Calculated properties

Formula; Space group; Case; Functional; Remark; Result; experimental value
K4Rb2Au4BrCl; I-4m2; -; HSE; -; calculated band gap 0.60 eV; -
Ca2Mg3Pd2; C2/m, #12; -; vdW-DF-C09; -; density of states within about 0.2 eV of the Fermi level 0.493 states/eV per atom; -
Sc2ZnGeN4; I-4; -; MACE-MPA-0 (machine-learned potential); -; formation energy -0.90 eV/atom; -
Sn2Si3C4Ge; R3m; at 6 GPa; PET-OMat-S (machine-learned potential); -; volume 14.1 Å³/atom; -
TiAgCu4; F-43m, #216; +4.5% shear, axes [001] and [110]; HSE; -; "density of states within about 0.2 eV of the Fermi level 0.489 states/eV per atom; energy relative to the unstrained cell 6.103 meV/atom; shear stress 3.282 GPa"; -
La2YF3At6; Cm; -; rVV10; doubtful; mean electron effective mass 1.07 m_e; -
CaAgSeCl; R-3m, #166; -; PET-OMat-S+D3(BJ) (machine-learned potential); -; lowest optical phonon at the zone centre (negative if imaginary) 47.56 cm⁻¹; -
Ga2AlP2Sb; I-4m2; -; SCAN; -; mean electron effective mass 0.12 m_e; -
PbGaAlS4; P4/nbm, #125; -; HSE; -; volume 23.6 Å³/atom; -
Sc2AlN3; Immm, #71; +2.4% strain applied along the [010] axis; HSE; -; calculated band gap 1.61 eV; -
Co4Ni2Pt3; C2/m, #12; -; optB86b-vdW; doubtful: it includes the strain energy of another functional's geometry; formation energy 0.01 eV/atom; -
WO2Cl2; Pmc2_1, #26; (100)-plane biaxial strain: -3%; LDA; without LO-TO splitting; highest zone-center phonon frequency 1108 cm-1; -
NbMo5; P4/mmm, #123; -; rSCAN; -; density of states within about 0.2 eV of the Fermi level 0.557 states/eV per atom; -
Cu2SnO2; C2/c, #15; -; GGA-PBEsol; -; volume 13.4 Å³/atom; -
ZrSe2; R-3m; -; rev-vdW-DF2; doubtful: the gap is so narrow that the bands may be crossed or inverted; calculated band gap 0.14 eV; ZrSe2 (P-3m1): band gap = 1.18 eV
Ba2IrAuN; P4/mmm, #123; -; GGA-PBEsol; -; "density of states within about 0.2 eV of the Fermi level 0.382 states/eV per atom; shear modulus (Hill average) 33.36 GPa; Young's modulus (Hill average) 86.92 GPa; elastic constant C11 108.3 GPa; elastic constant C12 28.03 GPa; elastic constant C13 33.44 GPa"; -
La3Rh2In3; P-62m, #189; lattice parameters set to Sc3Rh2In3 values; WC; -; calculated band gap 0.00 eV; -
AgIn2BiS2; I-4m2, #119; -; GGA-PBEsol; -; bulk modulus 50 GPa; -
ZnGePAs; R3m, #160; -; HSE; without LO-TO splitting; highest zone-center phonon frequency 389 cm-1; -
half-Heusler MgCuSb; F-43m; on the lattice of MgRhSb; mBEEF; -; density of states within about 0.2 eV of the Fermi level 0.129 states/eV per atom; -
LiAt; F-43m, #216; -; HSE; -; formation energy -1.43 eV/atom; -
NaAuF2; P2_1/m, #11; -; GGA-PBEsol; -; "density 7.742 g/cm³; mean distance to the nearest neighbour 2.232 Å; lattice constant a 4.451 Å; lattice constant b 3.202 Å; lattice constant c 8.041 Å; β of the conventional cell 105.0 °"; -
Ta3Sb2; R-3m, #166; -; M06-SX; -; calculated band gap 0.00 eV; -
ordered Cu4Sn0.5Si0.5; P4/m, #83; -; MACE-MPA-0 (machine-learned potential); -; "transverse speed of sound in a polycrystal 2.140 km/s; elastic Debye temperature 305.7 K"; -
VFe2Ni; R-3m, #166; -; MACE-MPA-0 (machine-learned potential); doubtful: the cell is unstable against strain in DFT; "elastic constant C11 255.4 GPa; elastic constant C12 160.1 GPa; elastic constant C13 95.19 GPa; elastic constant C33 288.3 GPa; elastic constant C44 -25.51 GPa"; -
Ti4TaCo3; P4/mmm, #123; +1.6% strain applied along the [110] axis; PET-OMat-S (machine-learned potential); -; "energy relative to the unstrained cell 1.398 meV/atom; uniaxial stress, positive in tension 1.967 GPa"; -
CsYS2; R-3m; -; SevenNet-0+D3(BJ) (machine-learned potential); without LO-TO splitting; highest zone-center phonon frequency 264 cm-1; -
CaZn2Ga2N4; Cm, #8; -; r²SCAN; without LO-TO splitting; highest zone-center phonon frequency 741 cm-1; -
Ta2CoNi3; R-3m, #166; -; GGA-PBEsol; without LO-TO splitting; highest zone-center phonon frequency 409 cm-1; -
BaNi2Sn2O7; I4/mmm, #139; -; HISS; not the ground state; largest spin moment on one atom 1.777 μB; -
Pb2CdSn3S6; C2/m, #12; -; optB88-vdW; -; calculated smallest direct gap 0.707 eV; -
BaLu2O4; Fd-3m, #227; -; HSE; -; calculated smallest direct gap 4.931 eV; -